Computed values

DFT (LDA) run on GST-124 (#166), +2% uniaxial deformation along [1-100], cell otherwise fixed (remark: doubtful) finished: density of states N(E) averaged over approximately EF ± 0.2 eV = 0.337 states/eV per atom
TPSS run on TiZr2HfSi4 (#25) finished: density of states N(E) averaged over approximately EF ± 0.2 eV = 0.402 states/eV per atom
LAK run on NiCoSi4 (R-3m), at 1.5 GPa finished: density of states N(E) averaged over approximately EF ± 0.2 eV = 0.165 states/eV per atom
PW91 run on Zr2N (#136), biaxial ε∥ = -3%, (001) plane finished: density of states N(E) averaged over approximately EF ± 0.2 eV = 0.541 states/eV per atom
DFT-PBEsol run on ThGeSe (#139), fixed ThGeTe cell finished: density of states N(E) averaged over approximately EF ± 0.2 eV = 0.192 states/eV per atom
DFT-PBE run on Co4InP (#187), fixed Co4GeP cell finished: density of states N(E) averaged over approximately EF ± 0.2 eV = 1.105 states/eV per atom
vdW-DF-cx run on AlZn (#51) finished: density of states N(E) averaged over approximately EF ± 0.2 eV = 0.383 states/eV per atom
rev-vdW-DF2 run on PdAuSn8 (C222) finished: density of states N(E) averaged over approximately EF ± 0.2 eV = 0.418 states/eV per atom
SCAN run on BiRuTi2O6 (#146), at a pressure of 5 GPa finished: density of states N(E) averaged over approximately EF ± 0.2 eV = 0.256 states/eV per atom
DFT (LDA) run on platinum (#225) finished: density of states N(E) averaged over approximately EF ± 0.2 eV = 1.726 states/eV per atom, average vF = 4.468 10⁵ m/s, GH = 66.36 GPa, modulus of elasticity (Hill average) = 185.9 GPa, elastic stiffness constant C11 = 373.9 GPa, elastic stiffness constant C12 = 280.8 GPa; vs lab value: shear modulus = 62 GPa, Young's modulus = 172 GPa (fcc), C11 = 346.7 GPa (single crystal, 300 K), C12 = 245.8 GPa (single crystal, 300 K, inelastic X-ray scattering)
PBE+D3(BJ) run on CuSn4AuBi4 (#5) finished: density of states N(E) averaged over approximately EF ± 0.2 eV = 0.509 states/eV per atom
DFT (LDA) run on Ge2Si3C3Sn2 (#156) finished: density of states N(E) averaged over approximately EF ± 0.2 eV = 0.154 states/eV per atom
DFT-PBEsol run on Cd3BiAs (#67) finished: density of states N(E) averaged over approximately EF ± 0.2 eV = 0.345 states/eV per atom
DFT-PBE run on ZrTiSi2 (#31) finished: density of states N(E) averaged over approximately EF ± 0.2 eV = 0.306 states/eV per atom
r2SCAN+SOC run on Si5CGe4 (#160), biaxial ε∥ = +2%, (0001) plane finished: density of states N(E) averaged over approximately EF ± 0.2 eV = 0.059 states/eV per atom
r2SCAN+rVV10 run on NbPt2Se6 (C2/m) finished: density of states N(E) averaged over approximately EF ± 0.2 eV = 0.570 states/eV per atom
AM05 run on B2 CoAl (Pm-3m) finished: density of states N(E) averaged over approximately EF ± 0.2 eV = 0.407 states/eV per atom, GH = 122.0 GPa, modulus of elasticity (Hill average) = 303.0 GPa, elastic stiffness constant C11 = 307.0 GPa, elastic stiffness constant C12 = 139.8 GPa, elastic stiffness constant C44 = 157.2 GPa; vs lab value: Young's modulus = 294 GPa (B2)
DFT-PBE run on PdCoSi2 (#11), +2.25% uniaxial deformation along [100], cell otherwise fixed finished: density of states N(E) averaged over approximately EF ± 0.2 eV = 0.338 states/eV per atom, strain-induced change in total energy = 5.589 meV atom⁻¹, uniaxial stress (tension positive) = 5.879 GPa
DFT-PBE run on In2Al2O3S3 (#146), at a pressure of 10 GPa finished: density of states N(E) averaged over approximately EF ± 0.2 eV = 0.163 states/eV per atom
DFT-PBEsol run on RhCo4Ni (#156), +1.5% axial strain in the [1-100] direction finished: density of states N(E) averaged over approximately EF ± 0.2 eV = 1.267 states/eV per atom, spin polarization ratio near the Fermi energy = -46.96 %, largest atomic spin magnetic moment = 1.721 μB, strain-induced change in total energy = 2.302 meV atom⁻¹, uniaxial stress (tension positive) = 4.535 GPa
DFT-PBEsol run on CeB3C3 (#160), biaxial ε∥ = +3%, (0001) plane (remark: doubtful) finished: density of states N(E) averaged over approximately EF ± 0.2 eV = 0.591 states/eV per atom, spin polarization ratio near the Fermi energy = 37.64 %
DFT-PBE run on Ti4GaC2Bi (P-6m2) finished: density of states N(E) averaged over approximately EF ± 0.2 eV = 0.482 states/eV per atom
DFT-PBEsol run on BaAl2SnO6 (#123), at a pressure of 12 GPa (remark: doubtful) finished: density of states N(E) averaged over approximately EF ± 0.2 eV = 0.106 states/eV per atom
DFT (r2SCAN) run on InGaNSb (#8), fixed InAlNSb cell (remark: doubtful) finished: density of states N(E) averaged over approximately EF ± 0.2 eV = 0.216 states/eV per atom